First-principles data

crystal & space group & case & measured & theory & remark & result \\
\hline
W2CoAl5 & #123 & Al-site Cd (CdAl) (next to 8 Al and 4 W), 1 in 20 & - & DFT (PBEsol) & - & density of states within about 0.4 eV of the Fermi level 0.505 states/eV per atom; spin polarisation near the Fermi level -39.32 %; net spin moment of the cell 7.209 μB; largest spin moment on one atom 1.329 μB \\
SnGeO4 & #65 & (010)-oriented surface, 6.6 Å film & - & DFT-LDA & - & calculated band gap 1.28 eV \\
zinc-blende SiGe & - & Si-site Mn (MnSi), 1 in 27 & - & DFT-LDA & doubtful: the moment doesn't fit the electron count, so bands are partly filled on this k-mesh & calculated gap between filled and empty levels 0.000 eV \\
MoRu2Al & Fm-3m & - & - & DFT (PBEsol) & doubtful & density of states within about 0.4 eV of the Fermi level 0.748 states/eV per atom \\
ferroelectric NaNO2 & - & - & volume 13.83 Å³/atom (diffraction) & DFT (PBE) & - & volume 14.0 Å³ per atom \\
Mo2SSe3 & #2 & neutral Mo interstitial (Mo_i), 24-atom cell & - & rev-vdW-DF2 & - & largest shift of a host atom 0.184 Å \\
BGa2Al3Sb6 & #8 & - & - & DFT (PBEsol) & - & lattice constant a 7.324 Å; lattice constant b 12.76 Å; lattice constant c 7.301 Å; density 4.953 g/cm³; mean distance to the nearest neighbour 2.493 Å; mean distance from B to its 4 nearest neighbours 2.326 Å \\
PbGePBr & Pmn21 & sheet, 1 layer & - & rev-vdW-DF2 & - & ionization potential 5.40 eV \\
NaW7 & #115 & - & - & PET-OMAD-S (machine-learned potential) & - & shear modulus (Hill average) 92.66 GPa; Young's modulus (Hill average) 248.2 GPa; highest zone-centre vibration of the computed cell 434.5 cm⁻¹; energy of mixing from Na and W in the Pm-3n structure 535.9 meV/atom \\
Zr4CAs4 & #139 & (100)-oriented surface, 4.6 Å film & - & DFT (PBE) & - & calculated smallest direct gap 0.550 eV \\
InAlAsSb & #160 & (11-20)-oriented surface, 6.5 Å film & - & revPBE+D3 & - & calculated band gap 0.16 eV \\
InGaS2 & R3m & sheet, 1 layer & - & r²SCAN+rVV10 & doubtful & electron affinity 4.43 eV \\